At the r²SCAN level, InN (F-43m) shows a direction-averaged lattice contribution to the thermal conductivity at room temperature of 117.9 W/m·K and a κ_l,avg (300 K, no isotope scattering) of 119.4 W/m·K. Experimentally, InN (wurtzite, P63mc) has a thermal conductivity of 1 W/(cm K) (300 K).
According to PET-OMat-S+D3(BJ) (machine-learned potential), 2H-WS2 (P63/mmc) (at 4 GPa) has a direction-averaged lattice contribution to the thermal conductivity at room temperature of 132.5 W/m·K, an in-plane (⊥ c) lattice thermal conductivity at room temperature of 194.1 W/m·K, a phonon thermal conductivity along the c-axis at room temperature of 9.370 W/m·K and a κ_l,avg (300 K, no isotope scattering) of 188.3 W/m·K. In the lab, WS2 (P63/mmc) at ambient pressure shows a thermal conductivity of 53 W/(m K) (bilayer), a thermal conductivity of 124 W/(m K) (in the basal plane, 295 K) and a thermal conductivity of 2.9 W/(m K) (along c, 295 K, frequency-domain thermoreflectance).
According to PET-OMAD-S+D3(BJ) (machine-learned potential), MgZnS2 (I-42d) has a direction-averaged lattice contribution to the thermal conductivity at room temperature of 12.81 W/m·K, an in-plane (⊥ c) lattice thermal conductivity at room temperature of 12.82 W/m·K, a phonon thermal conductivity along the c-axis at room temperature of 12.79 W/m·K and a κ_l,avg (300 K, no isotope scattering) of 13.18 W/m·K.
At the r²SCAN level, CdZn3Ge2O8 (No. 166) (remark: doubtful: two programs disagree under PBEsol) shows a direction-averaged lattice contribution to the thermal conductivity at room temperature of 4.995 W/m·K, an in-plane (⊥ c) lattice thermal conductivity at room temperature of 5.182 W/m·K, a phonon thermal conductivity along the c-axis at room temperature of 4.621 W/m·K and a κ_l,avg (300 K, no isotope scattering) of 5.046 W/m·K.
At the r²SCAN level, YLu3Ni4Sb4 (No. 215) shows a direction-averaged lattice contribution to the thermal conductivity at room temperature of 6.784 W/m·K and a κ_l,avg (300 K, no isotope scattering) of 6.870 W/m·K.
At the PET-OMat-S (machine-learned potential) level, GeC (R-3m) (-1.5% biaxial strain in the (0001) plane) shows a direction-averaged lattice contribution to the thermal conductivity at room temperature of 160.7 W/m·K, an in-plane (⊥ c) lattice thermal conductivity at room temperature of 179.7 W/m·K, a phonon thermal conductivity along the c-axis at room temperature of 122.5 W/m·K and a κ_l,avg (300 K, no isotope scattering) of 260.7 W/m·K.
At the PET-MAD-S 1.6 (machine-learned potential) level, Al2WO6 (No. 162) (P = 2.5 GPa) shows a direction-averaged lattice contribution to the thermal conductivity at room temperature of 23.14 W/m·K, an in-plane (⊥ c) lattice thermal conductivity at room temperature of 21.99 W/m·K, a phonon thermal conductivity along the c-axis at room temperature of 25.42 W/m·K and a κ_l,avg (300 K, no isotope scattering) of 23.38 W/m·K.
At the r²SCAN level, In4GaAs2P3 (R3m) (remark: doubtful) shows a direction-averaged lattice contribution to the thermal conductivity at room temperature of 17.23 W/m·K, a phonon thermal conductivity along the c-axis at room temperature of 13.46 W/m·K and a κ_l,avg (300 K, no isotope scattering) of 17.31 W/m·K.
At the GGA-PBEsol level, Zn2SeS (No. 115) (remark: doubtful: two programs disagree under PBEsol) shows a direction-averaged lattice contribution to the thermal conductivity at room temperature of 18.24 W/m·K, an in-plane (⊥ c) lattice thermal conductivity at room temperature of 18.87 W/m·K, a phonon thermal conductivity along the c-axis at room temperature of 16.97 W/m·K and a κ_l,avg (300 K, no isotope scattering) of 19.11 W/m·K.
According to PET-OMat-S (machine-learned potential), SrZrO3 (No. 12) has a direction-averaged lattice contribution to the thermal conductivity at room temperature of 4.935 W/m·K and a κ_l,avg (300 K, no isotope scattering) of 4.952 W/m·K. Experiment gives SrZrO3 (Pnma) a thermal conductivity of 0.0226 W/(cm K) (ceramic, 298.2 K, 88% dense).
According to PET-OMat-S (machine-learned potential), GaAlN2 (No. 160) (biaxial ε_∥ = -1%, (0001) plane) has a direction-averaged lattice contribution to the thermal conductivity at room temperature of 145.7 W/m·K, an in-plane (⊥ c) lattice thermal conductivity at room temperature of 164.0 W/m·K, a phonon thermal conductivity along the c-axis at room temperature of 109.1 W/m·K and a κ_l,avg (300 K, no isotope scattering) of 158.3 W/m·K.
According to PET-OMat-S (machine-learned potential), In4AsSb3 (No. 25) has a direction-averaged lattice contribution to the thermal conductivity at room temperature of 8.251 W/m·K and a κ_l,avg (300 K, no isotope scattering) of 8.273 W/m·K.
According to r²SCAN, gray tin (Sn) has a direction-averaged lattice contribution to the thermal conductivity at room temperature of 23.33 W/m·K and a κ_l,avg (300 K, no isotope scattering) of 24.73 W/m·K. Experiment gives Sn (white, I41/amd) a thermal conductivity of 66.6 W/(m K) (298 K).
At the GGA-PBEsol level, wurtzite HgS (remark: doubtful) shows a direction-averaged lattice contribution to the thermal conductivity at room temperature of 1.760 W/m·K, an in-plane (⊥ c) lattice thermal conductivity at room temperature of 1.664 W/m·K and a κ_l,avg (300 K, no isotope scattering) of 1.765 W/m·K.
According to r²SCAN, B2AsP (No. 160) (1/1 SL) has a direction-averaged lattice contribution to the thermal conductivity at room temperature of 364.9 W/m·K, an in-plane (⊥ c) lattice thermal conductivity at room temperature of 410.4 W/m·K, a phonon thermal conductivity along the c-axis at room temperature of 273.7 W/m·K and a κ_l,avg (300 K, no isotope scattering) of 388.8 W/m·K.
At the PET-OMat-S (machine-learned potential) level, Ga2AlP2As (I-4m2) (at 2 GPa) shows a direction-averaged lattice contribution to the thermal conductivity at room temperature of 27.20 W/m·K, an in-plane (⊥ c) lattice thermal conductivity at room temperature of 30.09 W/m·K and a κ_l,avg (300 K, no isotope scattering) of 27.62 W/m·K.